Calculated properties

SnO2 in #152, +1% biaxial strain in the (10-10) plane, other dimensions held / r2SCAN+D3(BJ) (remark: doubtful) / hole mass (harmonic mean over directions) 3.867 m_e
InY2N3 in #164 / PBEsol (remark: doubtful) / hole mass (harmonic mean over directions) 0.560 m_e
zinc-blende SiC, -1.5% biaxial strain in the (111) plane / GLLB-SC / hole mass (harmonic mean over directions) 0.510 m_e; vs lab value: unstrained SiC (3C, F-43m): hole mass 0.45 m_e
AlB3As4 in #215, -4.5% biaxial strain in the (001) plane / PBEsol (remark: doubtful: the gap is so narrow that the bands may be inverted) / hole mass (harmonic mean over directions) 0.225 m_e
Rb2HgF4 in I4/mmm, at 1.5 GPa / AM05 / hole mass (harmonic mean over directions) 0.812 m_e
AlN in #225, at 1.5 GPa / r2SCAN / hole mass (harmonic mean over directions) 0.577 m_e
delta-GaSe in P63mc, +0.5% uniaxial strain along [11-20] / LDA / hole mass (harmonic mean over directions) 0.202 m_e; vs lab value: GaSe (P63mc): hole mass 1.17 m_e (film, 3 layers, in the basal plane, room-temperature ARPES)
ordered Zn0.5Cd0.5SnO3 in #146 / AM05 / hole mass (harmonic mean over directions) 2.549 m_e